Simulation summary

Crystal	Symmetry	experiment	Method	Remark	Result
NiAs-type MnSe	P63/mmc	MnSe (F-43m): band gap 3.4 eV (film)	DFT-HSE06	-	calculated Eg^dir 2.65 eV
Ti6C2O	P42/mnm	-	DFT-r2SCAN	-	Re εr at 633 nm wavelength 4.3; imaginary part of the dielectric function at 633 nm 17
triclinic BiNbO4	-	-	DFT-r2SCAN	-	m* of holes at 17° from the c-axis 0.88 m_e; effective hole mass along a direction 17° from the a axis 1.6 m_e; hole mass 3° off the (010) normal 23 m_e
VCoNiRh	Pmmm	-	DFT-r2SCAN	-	volume magnetization μ0M 0.21 T; spin polarization at the Fermi level -86 %
CsCe2S6	Immm	-	r²SCAN+rVV10	-	average volume per atom 29 Å^3/atom
CrTiO4	C2/m	-	r²SCAN+U shifted to the HSE06 gap	-	static refractive index n(0) 2.41; high-frequency dielectric constant 5.83; real part of the complex refractive index at 589 nm 2.78; Δn(λ → ∞) 0.345; birefringence at a wavelength of 589 nm 0.580; direct-transition absorption onset at α = 1 × 10⁴ cm⁻¹ 2.24 eV
Sc6MgAl5	Cmmm	-	DFT-r2SCAN	-	zz component of the Mg electric-field-gradient tensor in its principal axis system -0.09 ×10²¹ V/m²; quadrupole asymmetry parameter for magnesium 0.38; magnitude of CQ(Mg) 0.442 MHz; highest NQR transition frequency for Mg 0.129 MHz
KInSb	C2/m	-	r²SCAN+rVV10	-	formation energy -0.5 eV/atom
MnIr3	Pm-3m	-	DFT-r2SCAN	-	Re εr at 633 nm wavelength -12; imaginary part of the dielectric function at 633 nm 32
CrNb3(PO4)6	R3	-	r²SCAN+U	-	average volume per atom 14 Å^3/atom
Ni9Al3C	P4/mmm	-	DFT-r2SCAN	metallic, and in good metals electrons carry most of the heat	K/G 2.32; longitudinal sound velocity 6.60 km/s; transverse wave speed cT 3.45 km/s; average sound velocity 3.86 km/s; T_Debye 520 K; theoretical minimum κL 1.5 W/(m·K)
Zr8C4N3	C2/m	-	DFT-r2SCAN	-	R(450 nm) 34 %; R(550 nm) 46 %; R(633 nm) 50 %; R(650 nm) 50 %